Calculated properties

SnGe2SeTe2 (Cm), (010) surface, 6.3 Å film; DFT (LDA); theoretical band gap: 0.53 eV
FeMn (Pm-3m); MEAM (force field); volume: 12.0 Å³ per atom
AsBiLi2O6 (#146); B3LYP; theoretical band gap: 3.22 eV
GeNiPdSi (#31); PET-OMat-S (machine-learned potential); bulk modulus: 136 GPa
dinickel silicide (#189); MACE-MPA-0 (machine-learned potential); energy of formation: -0.55 eV per atom [experimental value: Ni2Si (Pnma): formation enthalpy = -33.6 kcal/mol (298 K)]
cadmium monoantimonide (#61); SevenNet-l3i5 (machine-learned potential); volume: 30.4 Å³ per atom [experimental value: volume = 28.46 Å³/atom (diffraction)]
GePt2Si, (001) thin film, thickness: approx. 7 Å, indexing: ordered cell, substitution: Sn for outermost Ge; r2SCAN+rVV10; work function: 4.78 eV
Fe2NiRu (#123); DFT-r2SCAN; net moment: 1.88 μB per atom
CaF4Sr (#166), In_{Ca} defect, -1.5% equibiaxial strain in (0001) ∥ cubic {111}, replacing 1 in every 4; DFT-r2SCAN; theoretical widest gap near the Fermi level: 4.305 eV; theoretical gap between filled and empty levels: 0.489 eV
Ni2S2Tl, (101) thin film, about 7 Å thick, with oxygen in place of the outermost sulfur; r2SCAN+rVV10; density of states within about 0.2 eV of the Fermi level: 0.606 states/eV per atom; spin polarisation near the Fermi level: -20.34 %; largest spin moment on one atom: 1.055 μB
L10 AgAu, (110)-oriented surface, 10.3 Å slab; DFT-PBE; surface energy: 0.88 J/m²
SeTe2Zn3 (#156); DFT-PBEsol; lowest optical phonon at the zone centre (negative if imaginary): 36.67 cm⁻¹
MnP-type NiSi (Pnma), (001) surface, 8.3 Å film; PET-OMAD-S (machine-learned potential); surface energy: 1.98 J/m²
molybdenum diphosphide (#12), (100)-oriented surface, 3.7 Å slab; DFT-PBE; work function: 4.63 eV
C2GeSi (#160); DFT-PBEsol; volume: 11.1 Å³ per atom
Ru (Fm-3m), Rh substituting for Ru, 1 in 27; DFT-PBE; density of states within about 0.4 eV of the Fermi level: 1.012 states/eV per atom
fluorite-type Al2Cu (#225), neutral V_{Cu} defect, 24-atom supercell, Al-rich conditions; DFT-PBEsol; defect formation energy: 1.05 eV
columbium, (110) thin film, about 12 Å thick, with silver in place of the outermost niobium; DFT-PBE; work function: 4.05 eV
beta-Sn3N4 (P63/m), (0001) surface, 3.4 Å film; DFT-HSE06; electron affinity: 4.56 eV
Sb2Ga2Se4TeS (Pm); MACE-MPA-0 (machine-learned potential) (remark: doubtful: it includes the strain energy of another functional's geometry); energy of mixing from SbGaSe2Te and SbGaSe2S in the Pm structure: 22.72 meV/atom
In2SSe (#12), freestanding sheet, layer number N = 1; DFT (LDA); theoretical band gap: 1.71 eV
Al2InLuO6 (#146); PBE+D3(BJ) (remark: doubtful: it includes the strain energy of another functional's geometry); energy of mixing from InAlO3 and LuAlO3 in the R3c structure: 11.67 meV/atom
rocksalt hafnium(IV) carbide; DFT-PBE (remark: doubtful: it includes the strain energy of another functional's geometry); energy of formation: -0.99 eV per atom [experimental value: formation enthalpy = -230.3 kJ/mol (B1, 298 K)]
AlIn3P4 (P-43m); DFT-r2SCAN (remark: doubtful: it includes the strain energy of another functional's geometry); energy of mixing from AlP and InP in the F-43m structure: 9.034 meV/atom
ilmenite-type MgSnO3 (R-3); DFT-r2SCAN; theoretical widest gap near the Fermi level: 3.441 eV; theoretical gap between filled and empty levels: 3.441 eV [experimental value: MgSnO3 (phase not stated): optical gap = 3.38 eV (film, direct allowed, spray-deposited from 1:1 Mg:Sn solution, annealed at 500 C, Tauc plot)]
hexagonal-diamond germanium, (0001)-oriented surface, H-capped slab of thickness 13.2 Å; rSCAN; surface energy relative to the bulk and H2 molecules: 0.269 J/m²
MoSTe3W (#156), Cl_{S} defect, biaxially strained by +2.4% in the ordered crystal's own (0001) plane, 1 out of 4; rev-vdW-DF2 (remark: doubtful); net spin moment of the cell: 0.253 μB; largest spin moment on one atom: 0.088 μB
YSc2InN4 (P2/m), neutral Y-on-In antisite, 32-atom cell; DFT-HSE06; theoretical widest gap near the Fermi level: 1.681 eV; theoretical gap between filled and empty levels: 1.681 eV
CNNb2 (#6), Ta_{Nb} defect (site 5 of 8), site fraction 1/16; DFT-PBEsol (remark: doubtful: the cells may differ in a second way, such as a distortion that only some of them made, so their differences needn't come from the stated change); substitution energy: -0.05 eV
AlAs5Ga7PSb2 (#6); DFT-PBEsol; mean distance from P to its 4 nearest neighbours: 2.417 Å; mean distance from Sb to its 4 nearest neighbours: 2.596 Å
galena (lead monosulfide), (110)-oriented surface, 4.2 Å slab; DFT-PBE (remark: doubtful: it includes the strain energy of another functional's geometry); surface energy: 0.25 J/m²
Bi3SbTe6, freestanding sheet; HSE06@PBE; ionization potential: 5.51 eV